Calculated properties

Formula  Space group  Case  lab value  Functional  Result
HfTa3C2  P-3m1  -  -  DFT (r2SCAN)  width of the spectral range with hyperbolic behavior 0.00 eV; chroma 3; lightness in CIE L*a*b* colour space 74; CIELAB red–green component 1; CIELAB yellow-blue coordinate b* 3; minimum principal-axis plasma energy ħω_p,min 2.84 eV
Ca3AlN3  P21/c  -  -  hybrid DFT (HSE06)  calculated bandgap energy 3.64 eV
AlSe  P63/mmc  -  -  derived from AMSET without the carriers' screening of phonons (r²SCAN's bands fitted to HSE06's, with spin-orbit coupling), and from the phonons' Boltzmann equation (r²SCAN+rVV10)  maximum n-type thermoelectric figure of merit at 600 K (κ_L scaled from 300 K) 0.1
Sr3V2O8  R-3m  -  volume 14.10 Å³/atom (diffraction)  PBE0  V/N 14.1 Å³/atom
Sr2ZnO3  C2/c  -  -  DFT (r2SCAN)  a-axis lattice thermal conductivity at 300 K (r2SCAN, phonon BTE) 1.60 W m⁻¹ K⁻¹; component of the lattice thermal conductivity tensor along b at 300 K (DFT-r2SCAN, BTE) 2.13 W m⁻¹ K⁻¹; c-axis lattice thermal conductivity at 300 K from the Boltzmann transport equation with r2SCAN 2.18 W m⁻¹ K⁻¹; phonon mean free path at which the normalized cumulative κ_L reaches 0.5 (BTE with r2SCAN, T = 300 K) 18.5 nm; lattice contribution to the thermal conductivity at 300 K (directional average, single isotope per element, r2SCAN + BTE) 1.98 W m⁻¹ K⁻¹; relative weight of four-phonon processes in the scattering of heat-conducting phonons at 300 K (r2SCAN Boltzmann transport) 13.9 %
Ga4GeSb2Se  I-42m  -  -  DFT (r2SCAN)  r2SCAN-calculated ε_inf 14.43
CsCl-type MgRh  Pm-3m  -  volume 14.88 Å³/atom (diffraction)  DFT (r2SCAN)  V/N 14.8 Å³/atom
Ti4O7  P-1  -  Ti4O7 (phase not stated): optical gap 0.25 eV (low-temperature phase, approximate, optical absorption onset)  r²SCAN+DMFT at 600 K with no U on the anions  DMFT optical spectral weight below 0.5 eV relative to band theory 68 %; T_vis of a 10 nm metal film from DMFT 90 %; share of incident solar energy absorbed by a flat surface in DMFT 78.2 %; absorption coefficient at a wavelength of 5000 nm from dynamical mean-field theory 13.6 per μm; R(5000 nm) from DMFT 70 %; paramagnetic gap from the DMFT optics calculation 0.0 eV
Zr5Sb3O  P63/mcm  (10-11) surface plane  -  DFT-PBEsol  E_surf 1.25 J m-2
Mn2Co3Al  P-3m1  -  -  DFT (r2SCAN)  V/N 11.4 Å³/atom
Cu2SiTe2S  Cmc21  -  -  DFT (r2SCAN)  a-axis lattice thermal conductivity at 300 K (r2SCAN, phonon BTE) 4.26 W m⁻¹ K⁻¹; component of the lattice thermal conductivity tensor along b at 300 K (DFT-r2SCAN, BTE) 4.27 W m⁻¹ K⁻¹; c-axis lattice thermal conductivity at 300 K from the Boltzmann transport equation with r2SCAN 4.57 W m⁻¹ K⁻¹; phonon mean free path at which the normalized cumulative κ_L reaches 0.5 (BTE with r2SCAN, T = 300 K) 134.8 nm; lattice contribution to the thermal conductivity at 300 K (directional average, single isotope per element, r2SCAN + BTE) 4.42 W m⁻¹ K⁻¹; relative weight of four-phonon processes in the scattering of heat-conducting phonons at 300 K (r2SCAN Boltzmann transport) 10.9 %
BaB2S4  Cc  -  -  r²SCAN+rVV10  formation energy from the elements -1.17 eV/atom